LDA run on CuGe2As3 (Imm2), (010) surface, 17.7 Å film finished: density of states within about 0.2 eV of the Fermi level = 0.188 states/eV per atom
WC run on hexagonal GdNiAl (P-62m) finished: computed band gap = 0.0 eV
N12-SX run on rhombohedral MgIn2SnO6 (R3), neutral Sn-site vacancy (V_Sn), 40-atom simulation cell finished: computed widest gap near the Fermi level = 1.454 eV, computed gap between filled and empty levels = 0.336 eV, net spin moment of the cell = 4 μB, largest spin moment on one atom = 0.679 μB
r²SCAN+SOC run on rhombohedral PdPt2Sb2 (11-20) (R-3m), 8.0 Å slab (remark: doubtful: it includes the strain energy of another functional's geometry) finished: surface energy = 1.2 J/m2
r²SCAN run on orthorhombic Y3TaO7 (Cmcm), Hf dopant on a Ta site (Hf_Ta), 1-in-4 replacement (remark: doubtful) finished: substitution energy = 1.2 eV
rVV10 run on Ti3Ni (Imm2) finished: density of states within about 0.4 eV of the Fermi level = 1.207 states/eV per atom
HSE run on rhombohedral CsBiSTe (11-20) (R3m), 8.7 Å slab finished: surface energy = 0.1 J/m2
rVV10 run on rhombohedral NiO2 (R-3m), two-dimensional (2D) nanosheet, 2L finished: cleavage energy = 0.4 J/m2
LDA run on TaNb7 (I4/mmm), neutral N interstitial, 32-atom cell, Ta-rich (remark: doubtful: it includes the strain energy of another functional's geometry) finished: formation energy = -3.7 eV
r²SCAN run on rhombohedral Co2AgAl4 (11-20) (R-3m), 4.2 Å slab finished: density of states within about 0.2 eV of the Fermi level = 0.559 states/eV per atom, spin polarisation near the Fermi level = 4.03 %, largest spin moment on one atom = 1.706 μB
GGA-PBEsol run on orthorhombic SrGa2Te4 (Cccm) finished: volume = 32 Å³/atom [measured: volume = 32.54 Å³/atom (diffraction)]
MACE-MPA-0 (machine-learned potential) run on monoclinic OsInO4 (P21/c) finished: elastic Debye temperature = 407.6 K
SCAN+rVV10 run on triclinic ZnAs2F12 (P-1), two-dimensional (2D) nanosheet, 2L finished: computed smallest direct gap = 5.129 eV
AM05 run on rhombohedral ScAlN2 (R3m), neutral Sc-site vacancy (V_Sc) (site 1 of 2), 32-atom simulation cell (remark: doubtful: the moment doesn't fit the electron count, so bands are partly filled on this k-mesh) finished: net spin moment of the cell = 1.863 μB, largest spin moment on one atom = 0.371 μB
LDA run on monoclinic VNiGe (010) (P21/m), 12.1 Å slab (remark: doubtful: it includes the strain energy of another functional's geometry) finished: surface energy = 2.4 J/m2
r²SCAN+SOC run on cubic ScZr3O (Pm-3m), Bi dopant on a Sc site (Bi_Sc), 1-in-8 replacement finished: density of states within about 0.4 eV of the Fermi level = 0.906 states/eV per atom
HSE run on orthorhombic SrLaAuSTe2 (010) (Cmcm), 14.4 Å slab finished: computed smallest direct gap = 1.325 eV
PBEsol+SOC run on cubic MgScCu2 (Fm-3m), Sn dopant on a Mg site (Sn_Mg), 1-in-8 replacement finished: density of states within about 0.4 eV of the Fermi level = 0.569 states/eV per atom
HSEsol run on VGeSb (P4/nmm), (100) surface, 7.2 Å film (remark: doubtful: it includes the strain energy of another functional's geometry) finished: surface energy = 1.3 J/m2
r²SCAN run on Na3CrO4, film, in (100) orientation,, ~10 Å thick, indexed on the ordered crystal's axes, outermost O replaced by S finished: largest spin moment on one atom = 1.117 μB
HSE run on monoclinic CdHg2SeTe2 (Cm), neutral Cd interstitial (Cd_i), relative to the pure elements, supercell of 36 atoms (remark: doubtful: it includes the strain energy of another functional's geometry) finished: formation energy = 1.8 eV
HSE run on Bi2Se3O10 (C2/c), Mg substituting for Bi, 1 in 4 finished: lattice constant a = 15.83 Å, lattice constant b = 7.876 Å, lattice constant c = 8.068 Å, mean distance from the doped site to its 7 nearest neighbours = 2.391 Å, change in volume per atom = -0.654 %
PET-MAD-S 1.6 (machine-learned potential) run on RuPd3Si4 (Pm) finished: bulk modulus = 157 GPa
r²SCAN run on hexagonal AuCuGa2O4 (11-20) (P-6m2), 7.5 Å slab finished: ionization potential = 4.7 eV